Computed values

At the PBE0 level, the neutral Si vacancy (site 1 of 2) in tetragonal ordered Ge0.5Si2.5N4 (#82) (28-atom supercell) shows a computed maximum bandgap in the neighbourhood of the Fermi energy of 2.624 eV, a computed energy gap between occupied and unoccupied states of 2.212 eV, a net spin magnetization integrated over the cell of 4 μ_B and a maximum spin magnetic moment on a single atom of 0.526 μ_B.

According to optB88-vdW, tetragonal Sc2CN (#123) has a cell volume per atom of 12.1 Å³ per atom.

At the PBE level, a (110)-oriented zinc-blende ZnTe surface (4.4 Å thick film) shows an E_vac − E_CBM of 3.07 eV. As measured, ZnTe (F-43m) has an electron affinity of 3.5 eV (approximate value).

According to PBEsol, a (11-20)-oriented rhombohedral ordered SnSe0.5Te0.5 surface (#166) (8.7 Å thick film) has an E_vac − E_CBM of 4.03 eV.

According to LDA, tetragonal ordered Mg0.25Cd0.5Zn0.25Te (#82) has an a-axis length of 6.301 angstrom, a lattice parameter c of 12.63 angstrom, a ρ_calc of 5.464 g cm⁻³, an avg. NN distance rNN of 2.671 angstrom and a mean nearest-neighbour (NN) distance of cadmium for a coordination number of 4 of 2.783 angstrom.

According to PBE, the (11-20) surface of Sn2GeSi (P3m1) (8.6 Å film, hydrogen-capped) has a surface formation energy with respect to the bulk and H2 molecules of 0.135 J/m2.

According to PBE, rhombohedral ordered InP0.8As0.2 (#160) has a formation energy from the elements of -0.26 eV atom⁻¹.

At the PBE+D3(BJ) level, an isolated sheet of monoclinic ordered ZnSnSe1.5Te1.5 (#8) (2L) shows an avg. NN distance rNN of 2.597 angstrom, an out-of-plane distance between the outermost atoms of 12.58 angstrom and a mean layer spacing of 7.154 angstrom.

According to PBE+D3(BJ), triclinic ordered Sb2Se1.25S0.25Te1.5 (#1) has a mean nearest-neighbour (NN) distance of selenium for a coordination number of 3 of 2.821 angstrom.

According to MACE-MPA-0 (machine-learned potential), Na3Cl2Br (P-6m2) has a cell volume per atom of 25.1 Å³ per atom.

At the PET-MAD-S 1.6 (machine-learned potential) level, rhombohedral molybdenum nitride Mo2N (#166) shows a cell volume per atom of 11.9 Å³ per atom. When Mo2N (I41/amd) is measured, the volume is 11.76 Å³/atom (diffraction).

At the PBE level, a (010)-cut slab of zirconium ruthenium tungsten silicide Zr3RuW2Si3 (approximately 12 Å in thickness, {10-10}-oriented in the parent hexagonal frame, titanium in place of the outermost silicon) shows an average DOS within approximately ±0.2 eV of the Fermi level of 0.895 states/eV per atom.